Calculated properties

lithium hydrogen fluoride (R-3m, rhombohedral)
functional: G₀W₀@r2SCAN
min. Eg^dir (G0W0, r2SCAN start): 13.92 eV
Eg,dir − Eg (G0W0 on r2SCAN): 0.02 eV

barium samarium palladium oxide BaSm2PdO5 (P4/mbm, tetragonal)
functional: G₀W₀@r2SCAN
remark: 4f levels left out
min. Eg^dir (G0W0, r2SCAN start): 4.27 eV
Eg,dir − Eg (G0W0 on r2SCAN): 0.09 eV

Cs2ZnGeS4 (C2, monoclinic), start: r²SCAN
functional: G₀W₀@r2SCAN
min. Eg^dir (G0W0, r2SCAN start): 5.03 eV
Eg,dir − Eg (G0W0 on r2SCAN): 0.08 eV

LaTaO4 (I41/a)
functional: G₀W₀@r2SCAN
min. Eg^dir (G0W0, r2SCAN start): 7.32 eV
Eg,dir − Eg (G0W0 on r2SCAN): 0.00 eV

1T-hafnium(IV) selenide (P-3m1, trigonal), start: r²SCAN
functional: G₀W₀@r2SCAN
min. Eg^dir (G0W0, r2SCAN start): 2.59 eV
Eg,dir − Eg (G0W0 on r2SCAN): 1.03 eV
experiment: smallest direct gap 2.02 eV (1T, reflectivity)

spinel Lu2CdSe4, start: r²SCAN
functional: G₀W₀@r2SCAN
min. Eg^dir (G0W0, r2SCAN start): 2.02 eV
Eg,dir − Eg (G0W0 on r2SCAN): 0.00 eV

CaAl2Si2-type BaCd2As2, start: r²SCAN
functional: G₀W₀@r2SCAN
min. Eg^dir (G0W0, r2SCAN start): 1.00 eV
Eg,dir − Eg (G0W0 on r2SCAN): 0.00 eV
experiment: band gap 0.73 eV (powder, photoluminescence)

Li3VO4 (Pmn21)
functional: G₀W₀@r2SCAN
min. Eg^dir (G0W0, r2SCAN start): 7.06 eV
Eg,dir − Eg (G0W0 on r2SCAN): 0.06 eV
experiment: optical gap 3.87 eV (single crystal, UV-visible transmission edge)

Sc2Te3 (C2/c), start: r²SCAN
functional: G₀W₀@r2SCAN
min. Eg^dir (G0W0, r2SCAN start): 1.97 eV
Eg,dir − Eg (G0W0 on r2SCAN): 0.88 eV

Au3SbS3 (R3c, rhombohedral), start: r²SCAN
functional: G₀W₀@r2SCAN
min. Eg^dir (G0W0, r2SCAN start): 2.46 eV
Eg,dir − Eg (G0W0 on r2SCAN): 0.30 eV

α-lithium metaaluminate (R-3m, rhombohedral)
functional: G₀W₀@r2SCAN
min. Eg^dir (G0W0, r2SCAN start): 10.21 eV
Eg,dir − Eg (G0W0 on r2SCAN): 0.11 eV

ordered Ru2Ge0.5Si2.5 (Pca21, orthorhombic), start: r²SCAN
functional: G₀W₀@r2SCAN
min. Eg^dir (G0W0, r2SCAN start): 1.03 eV
Eg,dir − Eg (G0W0 on r2SCAN): 0.00 eV

zinc tungsten nitride ZnWN2 (R3m, rhombohedral), start: r²SCAN
functional: G₀W₀@r2SCAN
min. Eg^dir (G0W0, r2SCAN start): 2.23 eV
Eg,dir − Eg (G0W0 on r2SCAN): 1.77 eV

Zn3WN4 (P63mc), start: r²SCAN
functional: G₀W₀@r2SCAN
min. Eg^dir (G0W0, r2SCAN start): 4.00 eV
Eg,dir − Eg (G0W0 on r2SCAN): 0.12 eV

P2O5 (Fdd2)
functional: G₀W₀@r2SCAN
min. Eg^dir (G0W0, r2SCAN start): 9.77 eV
Eg,dir − Eg (G0W0 on r2SCAN): 0.00 eV

spinel Y2CdS4, start: r²SCAN
functional: G₀W₀@r2SCAN
min. Eg^dir (G0W0, r2SCAN start): 2.70 eV
Eg,dir − Eg (G0W0 on r2SCAN): 0.00 eV

K6NiPtH2S4O12Cl4 (Cm, monoclinic), start: r²SCAN
functional: G₀W₀@r2SCAN
min. Eg^dir (G0W0, r2SCAN start): 4.06 eV
Eg,dir − Eg (G0W0 on r2SCAN): 0.01 eV

SmZrO2N (Pmn21)
functional: G₀W₀@r2SCAN
remark: 4f levels left out
min. Eg^dir (G0W0, r2SCAN start): 4.09 eV
Eg,dir − Eg (G0W0 on r2SCAN): 0.06 eV

wurtzite boron monophosphide, start: r²SCAN
functional: G₀W₀@r2SCAN
min. Eg^dir (G0W0, r2SCAN start): 3.80 eV
Eg,dir − Eg (G0W0 on r2SCAN): 1.89 eV
experiment: BP (F-43m): smallest direct gap 4.25 eV (film, photo- and electroreflectance)

BeB2C2 (Pmmn, orthorhombic)
functional: G₀W₀@r2SCAN
min. Eg^dir (G0W0, r2SCAN start): 1.80 eV
Eg,dir − Eg (G0W0 on r2SCAN): 0.45 eV

lithium cadmium selenide Li2CdSe2 (P42/nmc, tetragonal), start: r²SCAN
functional: G₀W₀@r2SCAN
min. Eg^dir (G0W0, r2SCAN start): 3.08 eV
Eg,dir − Eg (G0W0 on r2SCAN): 0.00 eV

yttrium oxide sulfide (P63/mmc, hexagonal)
functional: G₀W₀@r2SCAN
min. Eg^dir (G0W0, r2SCAN start): 4.77 eV
Eg,dir − Eg (G0W0 on r2SCAN): 0.03 eV

K2PtSiTe4 (I4/mcm, tetragonal), start: r²SCAN
functional: G₀W₀@r2SCAN
min. Eg^dir (G0W0, r2SCAN start): 2.43 eV
Eg,dir − Eg (G0W0 on r2SCAN): 0.30 eV

cesium magnesium phosphide CsMgP (P4/nmm, tetragonal), start: r²SCAN
functional: G₀W₀@r2SCAN
min. Eg^dir (G0W0, r2SCAN start): 2.55 eV
Eg,dir − Eg (G0W0 on r2SCAN): 0.03 eV